Calculated properties

When Mn3GaC [Pm-3m] is calculated with r2SCAN, the bulk modulus is 115 GPa.

When Ta16Au3C8Sb3 [Imm2] is calculated with r2SCAN, the bulk modulus is 207 GPa.

We ran r2SCAN on ScMn2Co2Ni2Sb3 [I-4m2] and found that its bulk modulus is 124 GPa.

When rock salt ErSb [Fm-3m] is calculated with r2SCAN, the bulk modulus is 67 GPa.

When CoSiN2 [I-42d] is calculated with r²SCAN+rVV10, the bulk modulus is 219 GPa.

We ran r2SCAN on CsScAl4CTe2Se4 [I-4m2] and found that its bulk modulus is 65 GPa.

When BaLa3Ga4 [Pmmn] is calculated with r²SCAN+rVV10, the bulk modulus is 33 GPa.

Measurements on GaP (F-43m) find a bulk modulus of 88.8 GPa (single crystal, 300 K, from single-crystal elastic constants). When wurtzite GaP is calculated with r2SCAN, the bulk modulus is 87 GPa.

We ran r2SCAN on LaAgPd5ThS8 [Pmmm] and found that its bulk modulus is 103 GPa.

We ran r2SCAN on CuP15 [P-1] and found that its bulk modulus is 20 GPa.

When Zr6O11 [Pmm2] is calculated with r2SCAN, the bulk modulus is 173 GPa.

When CaNiSi [Pnma] is calculated with r2SCAN, the bulk modulus is 87 GPa.

When ordered RhIn0.8Al0.2 [C2/m] is calculated with r²SCAN+rVV10, the bulk modulus is 185 GPa.

We ran r²SCAN+rVV10 on Bi2Ni(TeO6)(SeO4)2 [P-31c] and found that its bulk modulus is 59 GPa.

When AgAlF6 [R-3] is calculated with r2SCAN, the bulk modulus is 47 GPa.

We ran r2SCAN on Pr2Ti3O8Cl2 [Pbcn] and found that its bulk modulus is 91 GPa.

When BaLa2O4 [Cmcm] is calculated with r2SCAN, the bulk modulus is 99 GPa.

When GaHfSe3 [P-3m1] is calculated with r²SCAN+rVV10, the bulk modulus is 34 GPa.

We ran r2SCAN on TiTa2N3 [P63/mmc] and found that its bulk modulus is 329 GPa.

We ran LDA on ordered K0.5Li0.5Sn [I41/acd] and found that its bulk modulus is 12 GPa.

Experiment gives MgGeO3 (C2/c) a bulk modulus of 131 GPa (high-clinoenstatite, elastic wave velocity). We ran r2SCAN on clinopyroxene MgGeO3 and found that its bulk modulus is 128 GPa.

When Sc4TeS4 [I4/m] is calculated with r2SCAN, the bulk modulus is 79 GPa.

We ran r²SCAN+U on Cu3Mg16O19 [P1] and found that its bulk modulus is 168 GPa.

We ran r2SCAN on Li17In21O40 [P1] and found that its bulk modulus is 109 GPa.

When Cs2W2O7 [P21212] is calculated with r²SCAN+U+rVV10, the bulk modulus is 60 GPa.

When Ta7Si5As6S [P-4m2] is calculated with LDA, the bulk modulus is 185 GPa.

We ran r²SCAN+rVV10 on LiSr2CuAs2 [P-6m2] and found that its bulk modulus is 55 GPa.

When BaGa4O7 [P63/m] is calculated with r2SCAN, the bulk modulus is 150 GPa.

We ran r²SCAN+rVV10 on Rb3Gd2ScO6 [C2/m] and found that its bulk modulus is 94 GPa.

We ran r2SCAN on Zn2ScTi2NbO10 [Pbcm] and found that its bulk modulus is 175 GPa.

Measurements on Bi4O7 (P-1) find a bulk modulus of 101 GPa (synchrotron powder XRD in a diamond anvil cell). We ran r²SCAN+rVV10 on Bi4O7 [P-1] and found that its bulk modulus is 91 GPa.

We ran r2SCAN on inverse perovskite La3InO and found that its bulk modulus is 70 GPa.